Simulation summary

When substitutional tungsten on the aluminum site (site 1 of 4) in kyanite (Al2SiO5) (#2) (1 out of 8) is calculated with r²SCAN, the substitution energy is 6.73 eV.

We ran r²SCAN on a neutral missing germanium atom (site 1 of 3) in SiGe (#187) (Ge-rich environment, 36 atoms per supercell) and found that its ΔEf is 3.72 eV.

We ran r²SCAN on the (010) surface of Ga2AlPAs2 (Imm2) (11.9 Å film) and found that its surface energy γ is 0.70 J/m².

When Cs2UBr6 (Fm-3m) is calculated with HSE (remark: doubtful), the calculated widest band gap in the vicinity of the Fermi level is 3.019 eV.

When substitutional carbon on the nitrogen site in Fe3PtN (#166) (1 out of 7) is calculated with GGA-PBEsol, the electronic density of states near the Fermi level (within about 0.4 eV) is 0.922 states/eV per atom, the spin polarization near the Fermi level is -45.14 %, the total magnetization of the cell is 54.62 μB and the largest local magnetic moment (spin contribution) is 2.350 μB.

When chalcopyrite CuAlTe2 is calculated with HSE, the calculated widest band gap in the vicinity of the Fermi level is 2.235 eV and the calculated HOMO-LUMO gap is 2.235 eV. Measurements on it find a band gap of 2.06 eV (approximate).

When RuNi5 (#38) is calculated with HSE, the electronic density of states near the Fermi level (within about 0.4 eV) is 0.361 states/eV per atom, the spin polarization near the Fermi level is -31.02 % and the largest local magnetic moment (spin contribution) is 1.782 μB.

When the (10-10) surface of KBiS2 (#164) (film thickness 10.5 Å) is calculated with TPSS, the calculated Eg^dir is 1.933 eV. Experiment gives bulk KBiS2 (alloy, Fm-3m) a band gap of 1.23 eV (diffuse reflectance).

When a neutral missing gallium atom (site 2 of 3) in InGa5AsSb5 (#3) (simulation box of 24 atoms) is calculated with r²SCAN, the mean outward relaxation of the nearest neighbours around the defect is -0.156 Å and the maximum change in position of a host atom is 0.280 Å.

We ran GGA-PBEsol on a neutral F interstitial in Cs4TlBi3 (Pmm2) (32-atom cell, from the pure elements) and found that its ΔEf is -4.25 eV.

We ran HSE on PdAuAg4 (C2/m) (remark: doubtful: it includes the strain energy of another functional's geometry) and found that its formation enthalpy is -0.10 eV/atom.

When W substituting for Ta (site 2 of 2) in Ti3Ta2NbRu6 (P4mm) (1 in 4) is calculated with TM, the electronic density of states near the Fermi level (within about 0.4 eV) is 0.806 states/eV per atom.

When the (001) surface of Ta4NbC4 (#87) (film thickness 4.4 Å) is calculated with r²SCAN, the electronic density of states near the Fermi level (within about 0.2 eV) is 0.469 states/eV per atom.

When the (010) surface of Ti2GaGe3 (#38) (film thickness 10.9 Å) is calculated with HSE, the work function Φ is 4.60 eV.

We ran PET-OMat-S (machine-learned potential) on GeSi3C (#166) and found that its V/N is 17.4 Å3/atom.

When the (100) surface of Zr4IrGa (#97) (film thickness 9.9 Å) is calculated with r²SCAN, the calculated band gap is 0.00 eV.